Simulation summary

cubic Zn-Al compound ZnAl (Fd-3m) was studied in PBEsol (remark: doubtful), where its density of states within about 0.2 eV of the Fermi energy equals 0.351 states/eV per atom.

trigonal In6SbAs2P3 (P31m) ((0001)-plane biaxial strain: +1%) was studied in GFN1-xTB (tight binding), where its energy difference ΔE with respect to the unstrained lattice equals 1.764 meV/atom and its average in-plane stress (tensile positive) equals 0.980 GPa.

orthorhombic Mn-Fe-Pt compound MnFe2Pt (Pmm2) ((100)-plane biaxial strain: +3%) was studied in r2SCAN, where its density of states within about 0.2 eV of the Fermi energy equals 0.510 states/eV per atom, its spin polarization P close to the Fermi level equals -43.16 % and its largest atomic spin magnetic moment equals 3.727 μ_B.

Within HSE06@PBE, tetragonal Na3AsSe4 (P-42_1c) is found to have a calculated direct band gap of 1.271 eV.

orthorhombic Ga4AlAs5 (gallium aluminum arsenide) (Imm2) (under uniaxial strain of +2.25% in the [010] direction) was studied in PBE0@PBE, where its calculated direct band gap equals 1.893 eV. Experimentally, Al0.2Ga0.8As (alloy, F-43m) has a band gap of 1.76 eV (film, low temperature, -400 mV bias, photocurrent onset).

A 2D sheet of Sn3GeO4 was studied in HSE06@PBE, where its calculated bandgap equals 3.64 eV.

Within PBEsol, Cs4SnTeS3 (Imm2) (Cm order with 33% unlike pairs) is found to have a crystal density of 4.032 g/cm3, a mean nearest-neighbour distance of 2.937 Å, a length of lattice vector a of 9.857 Å, a unit-cell edge length b of 10.26 Å and a c of 14.24 Å.

Within r2SCAN, VHf2NbC4 (Pmmm) (-1% biaxial strain in the (001) plane) is found to have a length of lattice vector a of 3.150 Å, a unit-cell edge length b of 4.434 Å, a c of 6.387 Å, a crystal density of 10.22 g/cm3, a mean nearest-neighbour distance of 2.214 Å and a shortest V–neighbor distance in the first coordination shell of 2.210 Å.

SnSi7C8 (R3m) was studied in PBE, where its E_f equals -0.06 eV atom⁻¹.

wurtzite MgSe (P6_3mc) (+5.4% shear, axes [0001] and [11-20]) was studied in GW (G0W0@PBE), where its calculated direct band gap equals 4.040 eV. Experiment gives unstrained MgSe (zinc blende, F-43m) a band gap of 4.05 eV (300 K).

Within PBEsol, orthorhombic AlTaO4 (aluminum tantalum oxide) (Cmmm) (at a pressure of 3 GPa) is found to have a length of lattice vector a of 6.363 Å, a unit-cell edge length b of 6.475 Å, a c of 2.976 Å, a crystal density of 7.365 g/cm3, a mean nearest-neighbour distance of 1.932 Å and a shortest O–neighbor distance in the first coordination shell of 1.924 Å. Measurements on AlTaO4 (alumotantite, Pbcn) at ambient pressure find a density of 7.47 g/cm³.

Within PBEsol, rhombohedral AlGa3O6 (aluminum gallium oxide) (R3) ((10-10)-plane biaxial strain: -1.6%) is found to have an electron effective mass of 0.28 m_0.

Within PBE, trigonal CuSbSeTe (P3m1) is found to have a crystal density of 6.236 g/cm3, a mean nearest-neighbour distance of 2.643 Å, a length of lattice vector a of 4.183 Å, a c of 6.886 Å and an average Cu-site bond length (8 nearest neighbors) of 3.066 Å.

Within PBEsol, trigonal Zn2SSe (P3m1) is found to have a minimum optical phonon frequency ω_min at the Γ point (imaginary modes negative) of 35.62 cm-1 and an ε∞ (isotropic average) of 6.710.

monoclinic Pd2Co2GeSi3 (Pm) (at the lattice parameters of Co2Ni2GeSi3) was studied in RPBE, where its density of states within about 0.2 eV of the Fermi energy equals 0.292 states/eV per atom.

Within PBEsol, BiIn2GaO6 (R3) is found to have a cell volume per atom of 12.6 Å³/atom.

Within PBEsol, monoclinic Rb2K3Cl5 (rubidium potassium chloride) (C2/m) ((001)-plane biaxial strain: +1%) is found to have a calculated direct band gap of 5.077 eV.

Within r2SCAN, trigonal Al2ScN3 (aluminum scandium nitride) (P3m1) is found to have a harmonic mean of the directional hole effective masses of 1.846 m_0.

monoclinic Ge8Se3Te5 (Cm) ((001)-plane biaxial strain: +3%) was studied in PET-OMAD-S (machine-learned potential), where its cell volume per atom equals 25.4 Å³/atom.

hexagonal CdSiSe2 (P-6m2) (under uniaxial strain of -1% in the [0001] direction) was studied in rev-vdW-DF2, where its avg. transverse strain εT equals 0.337 %.

Within HSE06, a 2D sheet of HfS3 (hafnium sulfide) (biaxial in-plane strain ε = +2.4%) is found to have an ionization potential (IP) of 6.58 eV.

Within vdW-DF2, 1T-HfSe2 (P-3m1) is found to have a cell volume per atom of 28.0 Å³/atom.

tetragonal Cd2STe (P4/mmm) was studied in r2SCAN, where its E_f equals -0.45 eV atom⁻¹.

Within r2SCAN, tetragonal CaS2 (calcium sulfide) (I4/mmm) is found to have a crystal density of 2.376 g/cm3, a mean nearest-neighbour distance of 2.399 Å, a length of lattice vector a of 3.813 Å, a c of 10.02 Å and an average distance from the S site to its first coordination shell of 2.147 Å.

Within rigid-ion Morse (force field), orthorhombic TiMgGeO5 (Amm2) ((010)-plane biaxial strain: +2.4%) is found to have an energy difference ΔE with respect to the unstrained lattice of 8.280 meV/atom and an average in-plane stress (tensile positive) of 4.786 GPa.

hexagonal PbScPBr2 (P-6m2) (at a pressure of 3 GPa) was studied in rVV10 (remark: without LO-TO splitting), where its highest optical phonon frequency at Γ equals 419 cm-1.

Within r²SCAN+D3(BJ), gamma-Si3N4 (remark: doubtful: it includes the strain energy of another functional's geometry) is found to have an energy relative to the P63/m phase of 135.1 meV/atom.

Within PBEsol, HfSnO4 (Cmmm) (+1.6% biaxial strain in the (001) plane) is found to have a minimum optical phonon frequency ω_min at the Γ point (imaginary modes negative) of 120.1 cm-1.

Within PBE0@PBE, rhombohedral GaS (gallium sulfide) (R3m) (under uniaxial strain of +3.6% in the [0001] direction, other dimensions fixed) is found to have a calculated direct band gap of 3.394 eV. As measured, unstrained GaS (P63/mmc) has a smallest direct gap of 2.83 eV (single crystal, 298 K, peak position, possibly excitonic, reflection peak).

NaCl-type CsCl (at a pressure of 1 GPa) was studied in PBE+D3(BJ) (remark: without LO-TO splitting), where its highest optical phonon frequency at Γ equals 114 cm-1. In the lab, CsCl (Pm-3m) shows a highest zone-centre phonon of 101 cm⁻¹ (film, far-infrared transmission).

Sn2NF4Cl (Pmmm) was studied in PBEsol, where its length of lattice vector a equals 4.011 Å, its unit-cell edge length b equals 4.754 Å, its c equals 8.470 Å, its crystal density equals 3.731 g/cm3 and its mean nearest-neighbour distance equals 2.112 Å.

Within r2SCAN, Te (C2/m) (remark: doubtful: the k-mesh, or the interpolation on it, may be too coarse) is found to have a density of states within about 0.2 eV of the Fermi energy of 0.264 states/eV per atom and a Fermi velocity averaged over the Fermi surface of 6.524 10⁵ m/s.